DFT results

Compound; Symmetry; Case; Theory; Remark; Result; lab value
Cu2SbNi3O8; P63mc, hexagonal; -; PBE+U; -; maximum local spin moment 1.670 μB; -
KCrSi3O8; P-1, triclinic; -; DFT (r2SCAN); -; maximum local spin moment 2.860 μB; -
CsCrTa2O7; Pmc21, orthorhombic; -; PBE+U; -; maximum local spin moment 3.020 μB; -
GdAuIn4; Cmcm, orthorhombic; -; PBE+U; -; maximum local spin moment 6.970 μB; -
LuCuNiO4; C2/c, monoclinic; -; DFT (r2SCAN); -; maximum local spin moment 1.600 μB; -
Pt3Ni6Cu3C5; P-62m; -; DFT (PBE); -; maximum local spin moment 0.000 μB; -
MnTe; R-3m, rhombohedral; -; DFT (PBE); -; maximum local spin moment 3.903 μB; MnTe (NiAs type, P63/mmc): ordered moment 5 μB (for Mn)
Fe2Au3C; P4332; -; DFT (PBE); -; maximum local spin moment 2.810 μB; -
MnFe2Al; I4/mmm; at 3 GPa; DFT (r2SCAN); -; maximum local spin moment 2.569 μB; -
trigonal FePO4; -; (11-20)-plane biaxial strain: -0.5%; DFT (PBEsol); not the ground state; "maximum local spin moment 3.960 μB; energy difference ΔE with respect to the unstrained lattice 0.272 meV/atom; average in-plane stress (tensile positive) -0.248 GPa"; FePO4 (Pnma): ordered moment 4.15 μB (for Fe, at 2 K, by neutron diffraction, on a powder)
Eu4Ag3InAs4; P-6m2; -; RPBE; -; maximum local spin moment 7.149 μB; -
Gd10CoSn3; P63/mmc; -; PBE+U; -; maximum local spin moment 7.020 μB; -
KMn8O13; R-3, rhombohedral; -; PBE+U; -; maximum local spin moment 4.040 μB; -
Mn6PbCSn3; P63/mmc, hexagonal; -; DFT (PBE); -; maximum local spin moment 2.140 μB; -
Cu2CoSnS4; Fmm2; -; WC; -; maximum local spin moment 1.950 μB; -
Sr3FeIrO6; R-3c, rhombohedral; -; DFT (PBEsol); -; maximum local spin moment 3.779 μB; -
Gd3Ag4Ge4; Immm, orthorhombic; -; PBE+U; -; maximum local spin moment 6.950 μB; -
spinel Co3O4; -; -; revPBE; -; maximum local spin moment 2.257 μB; ordered moment 3.25 μB (for Co, 4.2 K, Co2+ site)
Ca4Mn5P5; Amm2, orthorhombic; -; DFT (PBE); -; maximum local spin moment 3.490 μB; -
CrSBr; -; sheet; MS2; -; maximum local spin moment 2.753 μB; -
Ba2FeTaO6; P4/mmm, tetragonal; -; HSE03; -; maximum local spin moment 4.230 μB; -
Ni2P3O10; P21/m, monoclinic; -; DFT (r2SCAN); -; maximum local spin moment 1.840 μB; -
Gd2CF2; P-3m1, trigonal; -; PBEsol+U; -; maximum local spin moment 7.012 μB; -
CrAl3O6; R3, rhombohedral; -; DFT (PBE); -; maximum local spin moment 2.684 μB; -